{"formula": "hexagonal TiMoN2", "sg": "P63/mmc", "xc": "AM05", "remark": "without LO-TO splitting", "top zone-centre optical mode [cm^-1]": 632}
{"formula": "rhombohedral PbZnSe2", "sg": "R-3m", "xc": "PBEsol", "remark": "without LO-TO splitting", "top zone-centre optical mode [cm^-1]": 163}
{"formula": "HgZnSeTe", "sg": "P2", "xc": "MACE-MPA-0 (machine-learned potential)", "remark": "without LO-TO splitting", "top zone-centre optical mode [cm^-1]": 221}
{"formula": "InLiO", "sg": "P4/mmm", "case": "at 2.5 GPa", "xc": "PET-MAD-S 1.6 (machine-learned potential)", "remark": "without LO-TO splitting", "top zone-centre optical mode [cm^-1]": 369}
{"formula": "TaNbCSi", "sg": "R3m", "xc": "PET-OMat-S (machine-learned potential)", "remark": "without LO-TO splitting", "top zone-centre optical mode [cm^-1]": 648}
{"formula": "rutile SnO2", "sg": "P42/mnm", "case": "ε_biax = +2.4% in the (110) plane", "xc": "r2SCAN+D3(BJ)", "remark": "without LO-TO splitting", "top zone-centre optical mode [cm^-1]": 738, "experimental value": "unstrained SnO2 (rutile, P42/mnm): highest zone-centre phonon 782 cm⁻¹ (single crystal, B2g)"}
{"formula": "tetragonal ordered Sc0.5Al0.5N", "sg": "P4/mmm", "case": "+1.6% (110) biaxial strain, out-of-plane dimension fixed", "xc": "PBE", "remark": "without LO-TO splitting", "top zone-centre optical mode [cm^-1]": 580}
{"formula": "2H-InAs", "case": "+3% (0001) biaxial strain, out-of-plane dimension fixed", "xc": "PBE", "remark": "without LO-TO splitting", "top zone-centre optical mode [cm^-1]": 183, "experimental value": "InAs (P63mc): highest zone-centre phonon 217.2 cm⁻¹ (nanostructure, 78 K, Raman scattering)"}
{"formula": "chalcopyrite ZnGeAs2", "xc": "LDA", "remark": "without LO-TO splitting", "top zone-centre optical mode [cm^-1]": 278, "experimental value": "highest zone-centre phonon 276 cm⁻¹ (room-temperature micro-Raman)"}
{"formula": "tetragonal PbSn4S5", "sg": "I4/mmm", "xc": "PET-OMat-S (machine-learned potential)", "remark": "without LO-TO splitting", "top zone-centre optical mode [cm^-1]": 216}
{"formula": "delafossite AgInO2", "sg": "R-3m", "xc": "PET-OMat-S+D3(BJ) (machine-learned potential)", "remark": "without LO-TO splitting", "top zone-centre optical mode [cm^-1]": 583, "experimental value": "highest zone-centre phonon 614 cm⁻¹ (3-layer polytype, powder, Raman)"}
{"formula": "monoclinic Ti2HfMoC4", "sg": "P2/m", "xc": "PET-OMat-S (machine-learned potential)", "remark": "without LO-TO splitting", "top zone-centre optical mode [cm^-1]": 727}